| Formula | Space group | System | Method | Remark | Result | experimental value |
|---|---|---|---|---|---|---|
| tetragonal Pd$_3$PtSi$_4$ | P4mm | - | DFT-PBE | - | ΔE$_f$ -0.52 eV/atom | - |
| tetragonal MoO$_6$W | P4/nmm | - | DFT-r2SCAN | - | directionally averaged hole effective mass (harmonic mean) 1.564 m_e | - |
| tetragonal In$_2$MnPbTe$_4$ | I$\bar{4}$2m | - | LAK | - | electronic density of states near the Fermi level (within about 0.4 eV) 0.388 states/eV per atom; maximum spin magnetic moment on a single atom 4.290 Bohr magnetons | - |
| orthorhombic BaHfO$_6$SrTi | Pmmm | -2% uniaxial strain along [001] | DFT-PBEsol | - | unit cell dimension a 4.069 Å; cell length b 5.724 Å; cell parameter along the c axis 5.577 Å; crystal density 6.997 g/cm3; mean distance to the closest neighbouring atom 2.138 Å; minimum first-shell coordination distance d$_{min}$ of O 1.941 Å | - |
| rhombohedral Ge$_3$O$_8$Si | R$\bar{3}$ | +2.4% biaxial strain in the (0001) plane, other dimensions held | rigid-ion Morse (force field) | - | strain energy 20.44 meV atom⁻¹; average in-plane stress (tensile positive) 14.66 GPa | - |
| tetragonal AlGaP$_2$ | P4/mmm | - | DFT-r2SCAN | - | electronic density of states near the Fermi level (within about 0.2 eV) 0.462 states/eV per atom; mean Fermi velocity ⟨v$_F$⟩ 5.787 10⁵ m/s | - |
| La2MnAlSe6 | P4/mmm | - | DFT-PBE | - | net magnetic moment μ 0.38 μ_B/atom | - |
| tetragonal FLaTe | P4/nmm | - | DFT-PBEsol | - | K$_0$ 76 GPa | - |
| rhombohedral AgAl$_4$CoRu$_2$ | R$\bar{3}$m | - | PW91 | - | calculated VBM–CBM gap 0.00 eV | - |
| rutile O$_2$W | - | - | vdW-DF | - | average volume per atom 11.6 Å³ per atom | O2W (P21/c): volume 11.09 Å³/atom (diffraction) |
| trigonal AlGaSb$_2$ | P3m1 | -0.5% biaxial strain in the (10-10) plane | DFT-PBEsol | - | average volume per atom 28.7 Å³ per atom | - |
| Sb2As2Se3Te3 | Pm | -1.2% uniaxial strain along [100] | HSE06@PBE | doubtful: the step to a band edge, which was taken from another method's bands, may not hold here | calculated minimum vertical band gap 0.642 eV | - |
| monoclinic Mo$_4$NbP$_6$Ta | Cm | -4.5% biaxial strain in the (100) plane, other dimensions held | DFT-PBE | doubtful: the average over energy may be far from the value at the Fermi level itself, and can even change the other way | electronic density of states near the Fermi level (within about 0.4 eV) 0.396 states/eV per atom | - |
| hexagonal close-packed Rh | - | -0.5% uniaxial strain along [0001] | GFN1-xTB (tight binding) | - | average volume per atom 14.4 Å³ per atom | unstrained Rh (Fm-3m): volume 13.75 Å³/atom (diffraction) |
| B2 RuV | Pm$\bar{3}$m | -2% biaxial strain in the (001) plane | DFT (LDA) | - | average volume per atom 12.7 Å³ per atom | unstrained RuV (Pm-3m): volume 13.37 Å³/atom (diffraction) |
| rhombohedral AgBiS$_2$ | R$\bar{3}$m | - | mBJ | - | calculated VBM–CBM gap 1.13 eV | AgBiS2 (phase not stated): optical gap 0.9 eV (reflectivity) |